According to HSE, Ca2Ti2SnO8 (space group C2/m) (-3% strain applied along the [001] axis) has an a-axis length of 11.33 Å, a unit-cell edge length b of 6.165 Å, a unit-cell parameter c of 5.074 Å, a mass per unit volume of 4.240 g/cc, a mean nearest-neighbour (NN) spacing of 1.990 Å and a shortest bond length from Ti to its first coordination sphere of 1.883 Å.
According to GGA-PBEsol, thortveitite (Sc2Si2O7) (space group C2/m) has an a-axis length of 6.487 Å, a unit-cell edge length b of 8.505 Å, a unit-cell parameter c of 4.713 Å, a mass per unit volume of 3.378 g/cc, a mean nearest-neighbour (NN) spacing of 1.721 Å and a β (conventional cell) of 102.6 degrees. In the lab, it shows a = 6.503, b = 8.498, c = 4.682 Å (structure refinement, on the paper's own axes) and a density of 3.39 g/cm³.
At the rVV10 level, C30H12O4 (space group P-1) (at 8 GPa) shows an a-axis length of 8.323 Å, a unit-cell edge length b of 8.957 Å, a unit-cell parameter c of 11.04 Å, a mass per unit volume of 2.055 g/cc, a mean nearest-neighbour (NN) spacing of 1.215 Å and a shortest bond length from C to its first coordination sphere of 1.075 Å. In experiments on C30H12O4 (P-1), a = 8.91, b = 9.404, c = 11.968 Å (single crystal, 100 K, synchrotron single-crystal X-ray diffraction, on the paper's own axes).
At the r²SCAN level, TlCuO2 (space group P63/mmc) (ε_biax = +1.5% in the (0001) plane) shows an a-axis length of 3.529 Å, a unit-cell parameter c of 11.60 Å, a mass per unit volume of 7.963 g/cc, a mean nearest-neighbour (NN) spacing of 1.936 Å, a shortest bond length from O to its first coordination sphere of 1.811 Å and a maximum distance from O to its first-shell neighbors of 1.811 Å.
At the HSE level, GeSi2 (space group P-3m1) (ε_biax = +2.4% in the (0001) plane) shows an a-axis length of 3.974 Å, a unit-cell parameter c of 19.11 Å, a mass per unit volume of 3.274 g/cc, a mean nearest-neighbour (NN) spacing of 2.394 Å, a shortest bond length from Ge to its first coordination sphere of 2.426 Å and a maximum distance from Ge to its first-shell neighbors of 2.472 Å.
At the r²SCAN level, NbIrCo2 (space group Amm2) (-2% uniaxial strain along [010]) shows an a-axis length of 4.243 Å, a unit-cell edge length b of 5.239 Å, a unit-cell parameter c of 9.228 Å, a mass per unit volume of 13.05 g/cc, a mean nearest-neighbour (NN) spacing of 2.544 Å and a shortest bond length from Co to its first coordination sphere of 2.498 Å.
At the GGA-PBEsol level, Gd3NbO7 (space group C2221) (at 15 GPa) shows an a-axis length of 7.188 Å, a unit-cell edge length b of 10.30 Å, a unit-cell parameter c of 7.371 Å, a mass per unit volume of 8.238 g/cc, a mean nearest-neighbour (NN) spacing of 2.063 Å and a shortest bond length from Gd to its first coordination sphere of 2.180 Å.
At the r²SCAN level, H-type La2Si2O7 (-0.8% strain applied along the [010] axis) shows an a-axis length of 6.828 Å, a unit-cell edge length b of 6.820 Å, a unit-cell parameter c of 12.54 Å, a mass per unit volume of 5.119 g/cc, a mean nearest-neighbour (NN) spacing of 1.764 Å and a shortest bond length from O to its first coordination sphere of 1.598 Å. As measured, La2Si2O7 (P-1) has a = 6.811, b = 6.866, c = 12.502 Å (single crystal, single-crystal diffraction, on the paper's own axes). As measured, unstrained La2Si2O7 (monoclinic, P21/c) has a density of 4.85 g/cm³.
At the r²SCAN level, W3Au (space group Pm-3n) (+0.8% strain applied along the [111] axis) shows an a-axis length of 5.044 Å, a mass per unit volume of 19.37 g/cc, a mean nearest-neighbour (NN) spacing of 2.596 Å, a shortest bond length from Au to its first coordination sphere of 2.819 Å, a maximum distance from Au to its first-shell neighbors of 2.820 Å and an average transverse strain of -0.350 %.
According to r2SCAN+rVV10, FeI3 (space group R-3) has an a-axis length of 6.953 Å, a unit-cell parameter c of 20.01 Å, a mass per unit volume of 5.192 g/cc and a mean nearest-neighbour (NN) spacing of 2.766 Å.
According to r²SCAN, Nb5Ir (space group Cmmm) (at 4 GPa) has an a-axis length of 4.543 Å, a unit-cell edge length b of 9.746 Å, a unit-cell parameter c of 4.569 Å, a mass per unit volume of 10.78 g/cc, a mean nearest-neighbour (NN) spacing of 2.781 Å and a shortest bond length from Nb to its first coordination sphere of 2.777 Å.
According to r²SCAN, Ca2Pd3AgGa4 (space group P-4m2) has an a-axis length of 4.190 Å, a unit-cell parameter c of 10.91 Å, a mass per unit volume of 6.816 g/cc, a mean nearest-neighbour (NN) spacing of 2.663 Å, a shortest bond length from Ga to its first coordination sphere of 2.496 Å and a maximum distance from Ga to its first-shell neighbors of 2.575 Å.
At the r²SCAN level, BaGeAs2O8 (space group C2/m) (ε_biax = -1.6% in the (001) plane) shows an a-axis length of 7.976 Å, a unit-cell edge length b of 5.253 Å, a unit-cell parameter c of 7.886 Å, a mass per unit volume of 4.925 g/cc, a mean nearest-neighbour (NN) spacing of 1.789 Å and a shortest bond length from As to its first coordination sphere of 1.671 Å.
According to rev-vdW-DF2, HfCl4 (space group P2/c) (+1% biaxial strain in the (001) plane) has an a-axis length of 6.350 Å, a unit-cell edge length b of 7.426 Å, a unit-cell parameter c of 6.165 Å, a mass per unit volume of 3.877 g/cc, a mean nearest-neighbour (NN) spacing of 2.381 Å and a shortest bond length from Cl to its first coordination sphere of 2.313 Å. Measurements on HfCl4 (P2/c) find a = 6.327, b = 7.377, c = 6.2 Å (diffraction, on the paper's own axes). Measurements on unstrained HfCl4 (P2/c) find a density of 3.9 g/cm³.
At the HSE06+D3 level, C2H5N3O3 (space group Cc) shows an a-axis length of 9.305 Å, a unit-cell edge length b of 3.675 Å, a unit-cell parameter c of 12.70 Å, a mass per unit volume of 1.830 g/cc, a mean nearest-neighbour (NN) spacing of 1.085 Å and a β (conventional cell) of 95.77 degrees. In the lab, it shows a = 9.397, b = 3.673, c = 12.751 Å (single crystal, 77 K, single-crystal X-ray diffraction, on the paper's own axes).
At the r²SCAN level, Rh2CuAl3 (space group P4/mmm) shows an a-axis length of 2.960 Å, a unit-cell parameter c of 8.983 Å, a mass per unit volume of 7.391 g/cc and a mean nearest-neighbour (NN) spacing of 2.570 Å.
According to r²SCAN, Sr2AgPd3Al4 (space group P-4m2) has an a-axis length of 4.532 Å, a unit-cell parameter c of 9.993 Å, a mass per unit volume of 5.746 g/cc and a mean nearest-neighbour (NN) spacing of 2.712 Å.
At the GGA-PBEsol level, Y2Co5P2 (space group P4/mmm) shows an a-axis length of 3.837 Å, a unit-cell parameter c of 8.258 Å, a mass per unit volume of 7.298 g/cc and a mean nearest-neighbour (NN) spacing of 2.351 Å.
At the r2SCAN+D3(BJ) level, C4H16Cl4FeN2 (space group P21/c) (at 1 GPa) shows an a-axis length of 7.552 Å, a unit-cell edge length b of 10.84 Å, a unit-cell parameter c of 15.07 Å, a mass per unit volume of 1.726 g/cc, a mean nearest-neighbour (NN) spacing of 1.281 Å and a shortest bond length from Fe to its first coordination sphere of 2.266 Å.
According to r²SCAN, CuNi2AuIn2 (space group Cmmm) (-1.5% strain applied along the [001] axis) has an a-axis length of 5.366 Å, a unit-cell edge length b of 8.771 Å, a unit-cell parameter c of 4.316 Å, a mass per unit volume of 9.933 g/cc, a mean nearest-neighbour (NN) spacing of 2.582 Å and a shortest bond length from Au to its first coordination sphere of 2.570 Å.
According to r²SCAN, Nb4GaC2P (space group P-6m2) has an a-axis length of 3.239 Å, a unit-cell parameter c of 12.40 Å, a mass per unit volume of 7.317 g/cc, a mean nearest-neighbour (NN) spacing of 2.322 Å, a shortest bond length from C to its first coordination sphere of 2.183 Å and a maximum distance from C to its first-shell neighbors of 2.234 Å.
At the r²SCAN level, Pt7In3 (space group C2/m) (+1.6% strain applied along the [010] axis) shows an a-axis length of 14.47 Å, a unit-cell edge length b of 4.147 Å, a unit-cell parameter c of 5.695 Å, a mass per unit volume of 17.09 g/cc, a mean nearest-neighbour (NN) spacing of 2.791 Å and a shortest bond length from In to its first coordination sphere of 2.744 Å.
According to HSE, ordered Cs0.5K0.5TiO6I (space group C2) (ε_biax = +0.8% in the (001) plane) has an a-axis length of 14.00 Å, a unit-cell edge length b of 9.020 Å, a unit-cell parameter c of 5.138 Å, a mass per unit volume of 3.940 g/cc, a mean nearest-neighbour (NN) spacing of 1.999 Å and a shortest bond length from K to its first coordination sphere of 2.935 Å.
According to r²SCAN, MgHg7S4Se4 (space group P3m1) (+2.4% biaxial strain in the (11-20) plane) has an a-axis length of 4.313 Å, a unit-cell parameter c of 28.59 Å, a mass per unit volume of 6.933 g/cc, a mean nearest-neighbour (NN) spacing of 2.608 Å, a shortest bond length from Se to its first coordination sphere of 2.622 Å and a maximum distance from Se to its first-shell neighbors of 2.718 Å.
At the r²SCAN level, SrMg2Ir4Si4 (space group I-42m) (at 2.5 GPa) shows an a-axis length of 6.947 Å, a unit-cell parameter c of 8.033 Å, a mass per unit volume of 8.716 g/cc, a mean nearest-neighbour (NN) spacing of 2.448 Å, a shortest bond length from Mg to its first coordination sphere of 2.810 Å and a maximum distance from Mg to its first-shell neighbors of 2.919 Å.
According to r²SCAN, Rh3ReAs4 (space group Pm) (ε_biax = -2% in the (001) plane) has an a-axis length of 5.571 Å, a unit-cell edge length b of 3.457 Å, a unit-cell parameter c of 6.394 Å, a mass per unit volume of 10.72 g/cc, a mean nearest-neighbour (NN) spacing of 2.435 Å and a shortest bond length from Rh to its first coordination sphere of 2.439 Å.
At the r²SCAN level, NaAg3ZrSe2S2 (space group Cmm2) shows an a-axis length of 8.669 Å, a unit-cell edge length b of 8.869 Å, a unit-cell parameter c of 6.196 Å, a mass per unit volume of 4.600 g/cc and a mean nearest-neighbour (NN) spacing of 2.554 Å.
At the r²SCAN level, ordered MoIn0.5Ga0.5O4 (space group Imm2) (at 5 GPa) shows an a-axis length of 6.516 Å, a unit-cell edge length b of 6.571 Å, a unit-cell parameter c of 6.223 Å, a mass per unit volume of 6.287 g/cc, a mean nearest-neighbour (NN) spacing of 1.949 Å and a shortest bond length from Mo to its first coordination sphere of 1.875 Å.
According to r²SCAN, PtAu4Cu3 (space group Pmmm) has an a-axis length of 3.788 Å, a unit-cell edge length b of 4.016 Å, a unit-cell parameter c of 7.933 Å, a mass per unit volume of 16.14 g/cc and a mean nearest-neighbour (NN) spacing of 2.720 Å.
At the r²SCAN level, AgGaSe2 (space group Ama2) shows an a-axis length of 8.359 Å, a unit-cell edge length b of 8.448 Å, a unit-cell parameter c of 11.40 Å, a mass per unit volume of 5.538 g/cc and a mean nearest-neighbour (NN) spacing of 2.447 Å. When AgGaSe2 (chalcopyrite, I-42d) is measured, the density is 5.7 g/cm³ (298 K).
At the GGA-PBEsol level, FeNi5 (space group Cmmm) shows an a-axis length of 3.480 Å, a unit-cell edge length b of 10.38 Å, a unit-cell parameter c of 3.491 Å, a mass per unit volume of 9.199 g/cc and a mean nearest-neighbour (NN) spacing of 2.442 Å.
According to r²SCAN, RuCu3Ga5 (space group I-4m2) (at 20 GPa) has an a-axis length of 3.763 Å, a unit-cell parameter c of 17.33 Å, a mass per unit volume of 8.668 g/cc, a mean nearest-neighbour (NN) spacing of 2.331 Å, a shortest bond length from Ga to its first coordination sphere of 2.300 Å and a maximum distance from Ga to its first-shell neighbors of 2.967 Å.